Calculated properties

At the PET-MAD-S 1.6 (machine-learned potential) level, the (100) surface of Ti5C2N3 (space group C2/m) (8.7 Å film) shows a surface energy of 4.4 J/m2.

At the r2SCAN level, GaAg3 (space group R-3m) shows a density of states within about 0.4 eV of the Fermi level of 0.310 states/eV per atom.

At the rev-vdW-DF2 level, hcp Ru (space group P63/mmc) shows a density of states within about 0.4 eV of the Fermi level of 0.757 states/eV per atom.

According to PET-MAD-S 1.6 (machine-learned potential), GaLiCs2H4F2 (space group C2/m) has a bulk modulus of 21 GPa.

At the r2SCAN level, the neutral point defect F_i in Ga3Sb2As (space group Imm2) (30-atom cell) shows a largest shift of a host atom of 0.264 Å.

According to HSE06, the (001) surface of TiGe2O6 (space group C2) (5.8 Å film) has an ionization energy of 8.3 eV.

At the HSE06 level, the (110) surface of zinc-blende BP (space group F-43m) (9.5 Å film) shows an electron affinity of 4.8 eV.

According to r2SCAN+D3(BJ), CsCl-type CsBr (space group Pm-3m) (remark: doubtful: it includes the strain energy of another functional's geometry) has an energy of formation of -2.2 eV/atom. Measurements on it find a formation enthalpy of -405.8 kJ/mol (298.15 K, evaluated thermochemical data).

At the SevenNet-0 (machine-learned potential) level, the (001) surface of rock-salt ZrN (space group Fm-3m) (11.5 Å film) shows a surface energy of 1.1 J/m2.

At the HSE06@PBE level, a sheet of InGaS2 (space group P-3m1) (3 layers) (remark: doubtful) shows an electron affinity of 4.5 eV.

At the r2SCAN level, a sheet of Nb2S3Te (space group Pmn21) (1 layer) (remark: doubtful) shows a work function of 5.9 eV.

At the PBE+D3(BJ) level, rhombohedral BiI3 (space group R-3) shows a mean electronic relative permittivity of 6.812, a long-wavelength refractive index (mean over directions) of 2.610 and a birefringence (extraordinary less ordinary index) of -0.256. Measurements on it find an electronic permittivity of 7.1 (in the basal plane), a refractive index of 3.13 (single crystal, at 1000 nm) and a size of the birefringence of 0.22 (single crystal, at 1200 nm, 295 K, uniaxial negative).

At the MACE-MPA-0 (machine-learned potential) level, the point defect Si_N (next to 4 Ga) in AlGa2N2As (space group P3m1) (1 in 8) shows a substitution energy of 2.2 eV.

According to LDA, the NiPdGeSi (001) surface (space group P21/m) (18.0 Å film) has a work function of 4.8 eV.

According to PW91, Zr2LuLaO7 (space group Imma) (remark: doubtful: it includes the strain energy of another functional's geometry) has an energy of formation of -3.6 eV/atom.

At the PBE level, a neutral Sb interstitial in Rb4FeSbCl12 (space group P4/mmm) (36-atom cell) shows a density of states within about 0.4 eV of the Fermi level of 0.211 states/eV per atom, a spin polarisation near the Fermi level of -2.28 %, a net spin moment of the cell of 9.542 μB and a largest spin moment on one atom of 3.778 μB.